Calculated properties

DFT (PBEsol) gives RbMg2AsSe (space group I-4m2) (on the lattice of RbCd2AsSe) (remark: doubtful) a hole mass (harmonic mean over directions) of 0.803 m_e.
rev-vdW-DF2 predicts that ordered WNbS0.5Te3.5 (space group Cm) has a calculated band gap of 0.00 eV.
In the lab, KCuO (I-4m2) at ambient pressure shows a volume of 19.82 Å³/atom (diffraction). DFT (r2SCAN) predicts that KCuO (space group C2/c) (under an applied pressure of 2.5 GPa) has a volume of 18.2 Å³ per atom.
PET-MAD-S 1.6+D3(BJ) (machine-learned potential) predicts that TiSi2O6 (space group C222) (-2.4% biaxial strain parallel to (100)) has a volume of 15.1 Å³ per atom.
DFT (PBEsol) gives ordered Na0.75Li0.25Cl0.75I0.25 (space group R3m) (+1% biaxial strain parallel to (0001)) a volume of 23.4 Å³ per atom.
MACE-MPA-0 (machine-learned potential) gives ordered Sn0.5Ge0.5Te (space group R-3m) (+2% biaxial strain parallel to (11-20)) an energy relative to the unstrained cell of 6.003 meV/atom and a mean in-plane stress, positive in tension of 1.582 GPa.
Experiment gives unstrained BN (zincblende, F-43m) a band gap of 6.4 eV (300 K). GW (G0W0@PBE) predicts that BN (space group F-43m) (-1% biaxial strain in the (001) plane) has a calculated band gap of 5.92 eV.
r2SCAN+D3(BJ) predicts that AuBiF4 (space group Cmmm) (remark: doubtful) has a calculated band gap of 0.68 eV.
GFN1-xTB (tight binding) gives HfTi3O8 (space group C222) (+2.4% uniaxial strain along [010], other dimensions held) an energy relative to the unstrained cell of 2.031 meV/atom and a uniaxial stress, positive in tension of 2.531 GPa.
DFT-LDA predicts that PbFCl (space group F-43m) (remark: without LO-TO splitting) has a highest zone-center phonon frequency of 211 cm⁻¹.
DFT (PBEsol) gives La4Y2O9 (space group C2/m) (-1.5% biaxial strain parallel to (001)) a hole mass (harmonic mean over directions) of 1.567 m_e, an energy relative to the unstrained cell of 5.634 meV/atom and a mean in-plane stress, positive in tension of -3.851 GPa.
In experiments on CoAl (Pm-3m), the Debye temperature is 630 K (calorimetric, adiabatic low-temperature calorimetry). SevenNet-0 (machine-learned potential) gives B2 CoAl a longitudinal speed of sound in a polycrystal of 6.910 km/s, a transverse speed of sound in a polycrystal of 3.495 km/s and an elastic Debye temperature of 514.8 K.
DFT-LDA predicts that Mn2AsCl (space group P4mm) (remark: not the ground state) has a density of states within about 0.2 eV of the Fermi level of 0.698 states/eV per atom, a mean Fermi velocity of 2.279 10⁵ m/s, a spin polarisation near the Fermi level of 63.01 % and a largest spin moment on one atom of 1.601 μB.
PET-OMAD-S (machine-learned potential) gives Na4Rh2HgSi (space group R3m) a formation energy of 0.09 eV per atom.
DFT (PBEsol) gives Ta2VW3 (space group Cmmm) a formation energy of -0.06 eV per atom.
MEAM (force field) gives Fe9Co7 (space group Pm-3m) (uniaxial strain ε = -2.4% along [110]) an energy relative to the unstrained cell of 4.055 meV/atom and a uniaxial stress, positive in tension of -4.378 GPa.
DFT (PBE) gives NbFeCoSi (space group F-43m) (uniaxial strain ε = +1.5% along [110]) a calculated band gap of 0.00 eV.
DFT (PBEsol) gives CrO2 (space group Pbcn) a density of states within about 0.4 eV of the Fermi level of 0.444 states/eV per atom, a spin polarisation near the Fermi level of 97.95 %, a largest spin moment on one atom of 1.720 μB and an energy relative to the rutile structure of 27.78 meV/atom.
HSE03 predicts that Li2MnF6 (space group P-31c) has a largest spin moment on one atom of 2.879 μB.
PBE+D3(BJ) predicts that SnReS3Se (space group P3m1) has a density of states within about 0.2 eV of the Fermi level of 0.424 states/eV per atom.
DFT (PBEsol) predicts that LaPt2GeSi (space group Pmm2) (+3% biaxial strain in the (100) plane) has a volume of 19.1 Å³ per atom.
Experiment gives ZnO (P63mc) a C33 of 210.9 GPa (zincite, single crystal, 298 K) and a C44 of 42.47 GPa. DFT (PBEsol) gives wurtzite ZnO (space group P63mc) an elastic constant C33 of 217.0 GPa and an elastic constant C44 of 35.99 GPa.
DFT-LDA gives BaSrZrSnO6 (space group F-43m) (-1% biaxial strain parallel to (001)) a density of 6.597 g/cm³, a mean distance to the nearest neighbour of 2.187 Å, a shortest distance from Sn to its first shell of neighbours of 2.009 Å, a longest distance from Sn to its first shell of neighbours of 2.044 Å and a strain normal to the (001) plane of 0.593 %.
PW91 gives a sheet of HfS2 an ionization potential of 6.47 eV.